Computed values

vdW-DF-cx run on MgRuIn [Amm2] finished: E_f = -0.02 eV per atom
TM run on Co3Pt [Pm-3m] finished: magnetic moment = 1.41 μB/atom
PBEsol+DMFT run on CoRh2 [C2/m], uniaxial [010] strain of -1.5% finished: highest long-lived on-site d-electron moment in the paramagnetic (PM) phase = 0.926 μB, max. d-shell μ_inst = 1.720 μB, effective mass enhancement = 1.840
OFR2 run on foordite (Nb2SnO6), biaxial ε_∥ = +4.5%, (001) plane finished: theoretical lowest direct bandgap = 2.095 eV
PBEsol run on MgZn4SSe4 [I-4m2], on the lattice of CdZn4SSe4 finished: electron band mass = 0.12 m_e
r²SCAN run on SnMnSb2O8 [Cmmm] (remark: not the ground state) finished: a = 6.580 Å, unit cell dimension b = 6.855 Å, lattice constant c = 6.319 Å, ρ = 6.352 g/cm³, mean nearest-neighbor separation = 2.003 Å
r²SCAN run on AuPd2V [Cmcm] (remark: not the ground state) finished: average volume per atom = 15.3 Å³ per atom
SevenNet-0 (machine-learned potential) run on Co3AuIn5Sn3 [Cm] finished: lowest q = 0 optical phonon frequency ν_opt (minus sign if imaginary) = 53.19 cm⁻¹
PET-OMat-S (machine-learned potential) run on CrFe2Ru [I4/mmm] finished: E_f = 0.09 eV per atom
PBEsol run on ZrHfSc6Mg4 [I4/mmm], biaxial ε_∥ = +2%, (001) plane finished: average volume per atom = 23.1 Å³ per atom
rev-vdW-DF2 run on 1T-Nb2CS2 finished: average volume per atom = 15.9 Å³ per atom [measured: volume 15.82 Å³/atom (diffraction)]
r²SCAN run on BiLiO3 [R3c] finished: hole conductivity effective mass (directional harmonic mean) = 1.993 m_e
HSE06 run on MgHgZn2TeSe3 [Cm] finished: shortest bond length from Mg to its first coordination sphere = 2.567 Å, longest Mg–neighbour distance in the first coordination sphere = 2.761 Å
HSE06 run on B6As5Sb [Cm] finished: average volume per atom = 14.3 Å³ per atom
PET-OMat-S (machine-learned potential) run on ordered PbGe0.75Sn0.25 [Cmm2], biaxial ε_∥ = +1%, (100) plane (remark: doubtful: it relaxed to a cell whose proportions differ from the given one's by over 8%) finished: average volume per atom = 34.9 Å³ per atom
PBEsol run on Pb3SnSeTe3 [R3m] finished: E_f = -0.39 eV per atom
PBEsol run on RhCo4 [I4/m], external pressure of 4 GPa finished: a = 5.585 Å, lattice constant c = 3.527 Å, ρ = 10.22 g/cm³, mean nearest-neighbor separation = 2.441 Å, shortest bond length from Rh to its first coordination sphere = 2.502 Å, longest Rh–neighbour distance in the first coordination sphere = 2.512 Å
PBEsol run on ZnCoBa2O2S2 [P3m1], biaxial ε_∥ = +2.4%, (0001) plane finished: magnetic moment = 0.38 μB/atom
PET-OMat-S (machine-learned potential) run on β-Cr2N finished: E_f = -0.44 eV per atom [measured: formation enthalpy -105.34 kJ/mol, or -0.36391 eV/atom (298 K)]
WC run on SnHgAg2S3Se [Pm] (remark: doubtful: it includes the strain energy of another functional's geometry) finished: E_f = -0.17 eV per atom
RPA@r²SCAN run on Ru3Cr [Imm2] finished: E_f = 0.00 eV per atom
BEEF-vdW run on Ga4Ru5Mn [P4/mmm] finished: magnetic moment = 0.21 μB/atom
PBEsol run on InZr2N [R3m] finished: average volume per atom = 17.1 Å³ per atom
HSE06 run on BiMgKI6 [P312], biaxial ε_∥ = +1%, (0001) plane (remark: doubtful) finished: electron band mass = 1.06 m_e
r²SCAN run on W2Hf2N3 [Imm2], biaxial ε_∥ = -3%, (010) plane finished: a = 4.243 Å, unit cell dimension b = 4.468 Å, lattice constant c = 8.421 Å, ρ = 15.95 g/cm³, mean nearest-neighbor separation = 2.109 Å, shortest bond length from W to its first coordination sphere = 2.088 Å
WC run on CuSr2Sb [Fm-3m] (remark: doubtful: the gap is so narrow that the bands may be inverted) finished: electron band mass = 0.15 m_e
HSE06 run on Y2Ni4In3 [P-3m1], on the lattice of Y2Pd4In3 finished: near-Fermi-level density of states (DOS, window half-width ≈ 0.2 eV) = 0.413 states/eV per atom
SevenNet-l3i5 (machine-learned potential) run on Sc6AsN5 [P31m] finished: lowest q = 0 optical phonon frequency ν_opt (minus sign if imaginary) = 112.8 cm⁻¹
PBEsol run on WTi3O8 [Immm], +1.2% biaxial strain in the (001) plane finished: DOS spin polarization near E_F = 16.63 %, largest atomic spin magnetic moment = 0.382 μB
r²SCAN run on Ga2Ag2STe3 [P1], ordered P1 structure with 67% unlike-atom pairs finished: average volume per atom = 28.1 Å³ per atom
PET-OMat-S (machine-learned potential) run on Mg5Ag [I4/mcm] finished: average volume per atom = 22.8 Å³ per atom
r²SCAN run on Cu5NiIr [Cm] finished: near-Fermi-level density of states (DOS, window half-width ≈ 0.2 eV) = 0.564 states/eV per atom